Calculated properties

[HSE06, on the structure from r2SCAN] Li5Ta3O10 (P-1): high-frequency dielectric constant (HSE06) = 3.51
[HSE06, on the structure from r2SCAN+rVV10] HfNbONS2 (#4): high-frequency dielectric constant (HSE06) = 8.67
[HSE06, on the structure from r2SCAN+rVV10] TlI2 (#14): high-frequency dielectric constant (HSE06) = 6.61
[HSE06, on the structure from HSEsol] zinc-blende GaAs (F-43m): high-frequency dielectric constant (HSE06) = 10.60; vs observed: electronic permittivity = 11.1 (square of high-frequency refractive index)
[HSE06, on the structure from r2SCAN+rVV10] Bi2Ti4O11 (C2/c): high-frequency dielectric constant (HSE06) = 5.52
[HSE06, on the structure from r2SCAN+rVV10] PbMo4Re2Se8 (#2): high-frequency dielectric constant (HSE06) = 13.88
[HSE06, on the structure from r2SCAN] brookite (titanium(IV) oxide): high-frequency dielectric constant (HSE06) = 5.59; vs observed: TiO2 (P42/mnm): electronic permittivity = 6.34 (average over crystal directions)
[HSE06, on the structure from r2SCAN+rVV10] PtSiS (#198): high-frequency dielectric constant (HSE06) = 13.37
[HSE06, on the structure from r2SCAN] NaGa3(N3)N3 (#31): high-frequency dielectric constant (HSE06) = 4.09